Crystal  Symmetry  Case  Theory  Volume [Å³ per atom]  experiment
Ca₂RhVO₆  P4/mmm, no. 123  -  DFT (PBE)  11.5  -
Sn₃GeSi₂N₈  Pm, no. 6  under biaxial strain of -2.4% in the (001) plane  DFT (PBEsol)  12.8  -
SiGe  Pmma  -  DFT (PBE)  22.1  -
NbTi₃Si₄  Pmmm, no. 47  under biaxial strain of +1.5% in the (100) plane  PW91  15.3  -
orthorhombic Ni₂Ge  -  under biaxial strain of -3% in the (100) plane  WC  11.5  -
ThCr2Si2-type SrCo₂P₂  I4/mmm, no. 139  -  MACE-MPA-0 (machine-learned potential)  16.8  volume = 16.71 Å³/atom (diffraction)
orthorhombic PtSi  Pnma  -  RPBE  15.6  volume = 14.79 Å³/atom (diffraction)
YAl5N6  P-3m1  at 4 GPa  DFT (PBEsol)  9.1  -
MgZn₃O₄  P3m1, no. 156  +3% axial strain in the [0001] direction  PET-OMAD-S (machine-learned potential)  12.0  -
C54 TiSi2  Fddd  -0.8% biaxial strain in the (010) plane  DFT (PBEsol)  13.7  unstrained TiSi2 (Fddd): volume = 14.14 Å³/atom (diffraction)
Zr₃TiO₈  I4̄2m, no. 121  under biaxial strain of -0.75% in the (001) plane  MACE-MPA-0 (machine-learned potential)  11.4  -
BaMgHfTiO₆  F4̄3m, no. 216  -  MACE-MPA-0+D3(BJ) (machine-learned potential)  12.9  -
NbO₂  C2/m, no. 12  -  DFT (PBEsol)  13.3  NbO2 (I41/a): volume = 11.69 Å³/atom (diffraction)
Ti₃Nb₂C₂N₃  R3m, no. 160  under biaxial strain of +1.5% in the (0001) plane  DFT (PBE)  10.5  -
ScAlO₃  R3c, no. 161  at p = 5 GPa  PET-OMAD-S (machine-learned potential)  9.5  ScAlO3 (Pnma) at ambient pressure: volume = 9.30 Å³/atom (293 K, diffraction)
YCd2  P6/mmm  +1.5% biaxial strain in the (11-20) plane  PET-MAD-S 1.6 (machine-learned potential)  24.7  unstrained YCd2 (P-3m1): volume = 24.09 Å³/atom (diffraction)
LiGaCl4  C2/m  -  MACE-MPA-0+D3(BJ) (machine-learned potential)  21.2  -
YFe₂  P6₃/mmc, no. 194  non-spin-polarized  DFT (PBEsol)  14.6  -
Pb₆SSe₂Te₃  C2/m, no. 12  -  DFT (PBE)  32.0  -
Ge₂Si  I4̄m2, no. 119  under biaxial strain of -1% in the (110) plane  Tersoff (force field)  21.4  -
TaSi₂CGe₂  P3m1, no. 156  -  DFT (PBE)  17.0  -
zinc-blende CuCl  -  -  PBEsol+U  18.6  volume = 19.90 Å³/atom (diffraction)
TiCrC₂  R3̄m, no. 166  under biaxial strain of -0.75% in the (112̄0) plane  PET-OMAD-S (machine-learned potential)  8.9  -
IrPdGeSi  Pm, no. 6  -  MACE-MPA-0 (machine-learned potential)  15.4  -